Simulation summary

Formula, Symmetry, System, experimental value, Method, Remark, Result
wurtzite ZnS, P63mc, -, "C44 29 GPa (single crystal, ultrasonic), Poisson's ratio 0.31 (single crystal); ZnS (F-43m): transverse speed of sound 2.776 km/s (295 K, Voigt-Reuss-Hill average of measured elastic constants); ZnS (sphalerite, F-43m): longitudinal speed of sound 5.38 km/s (isotropic polycrystal average); ZnS (zincblende, F-43m): Debye temperature 339 K (calorimetric, low-temperature limit)", MACE-MPA-0 (machine-learned potential), -, C44 26.19 GPa; Hill-averaged Poisson ratio 0.304; aggregate compressional wave velocity VP 5.238 km/s; transverse sound velocity vt of the polycrystalline aggregate 2.780 km/s; Debye temperature (elastic) 339.2 K
tetragonal ScInN₂, P4/mmm, "[110] axis strained by +3.6%, remaining dimensions unchanged", -, r2SCAN, -, calculated lowest direct bandgap 1.047 eV
cubic Nb₃As, Pm-3n, -, -, PBEsol, -, unit-cell parameter a 5.083 Å; mass density 8.945 g/cc; average nearest-neighbor distance ⟨dNN⟩ 2.616 Å; distance from arsenic to the closest atom in its first coordination shell 2.841 Å; longest As–neighbour distance in the first coordination sphere 2.841 Å
cubic nickel(II) selenide, F-43m, -, NiSe (P63/mmc): volume 15.51 Å³/atom (diffraction), MACE-MPA-0 (machine-learned potential), -, average volume per atom 18.7 Å^3/atom
trigonal Co₁₀NiPd, P3m1, -, -, PBE, -, magnetization M 1.46 μB per atom
monoclinic Cd₃HgZnS₅, Cm, -, -, PBEsol, -, mean distance between the sulfur site and the 4 closest atoms 2.487 Å
cubic Li₄Br₃Cl, Pm-3m, shear strain of +1.12% between the [001] and [110] directions, -, PBE, doubtful, hole effective mass (harmonic mean over directions) 1.011 m_e
cubic TiNbNi₄, F-43m, -, -, MACE-MPA-0 (machine-learned potential), -, G_Hill 81.87 GPa; polycrystalline Young's modulus (Hill) 215.0 GPa; C11 281.1 GPa; C12 146.6 GPa; C44 93.41 GPa
trigonal PdNiSi, P3m1, -, -, PBEsol, -, electronic density of states near the Fermi level (within about 0.2 eV) 0.492 states/eV per atom
monoclinic SnGe₃S₄, Pm, -, -, rev-vdW-DF2, -, average volume per atom 21.9 Å^3/atom
trigonal GaAlN₂, P3m1, +1% (0001) biaxial strain, -, PET-MAD-S 1.6 (machine-learned potential), -, strain energy 2.895 meV/atom; average in-plane stress (σxx + σyy)/2 (tensile > 0) 4.190 GPa
tetragonal Zn₂SSe, P-4m2, -, -, WC, -, calculated bandgap energy 1.52 eV
Sn2SiGeO8, Pmmm, -1% biaxial strain in the (001) plane, -, PBEsol, -, longest Sn–neighbour distance in the first coordination sphere 2.037 Å; perpendicular strain ε⊥ along the (001) normal 0.377 %
tetragonal SrSnPb₂, P4/mmm, at 0.5 GPa, -, PBE, -, average volume per atom 30.8 Å^3/atom
tetragonal Ga₂Ir, P4/mmm, -, -, PBE, -, lowest zone-centre optic mode frequency (negative when imaginary) 95.43 cm-1
SnSSe, Pc, -, -, MS2, doubtful: it includes the strain energy of another functional's geometry, heat of formation -0.36 eV per atom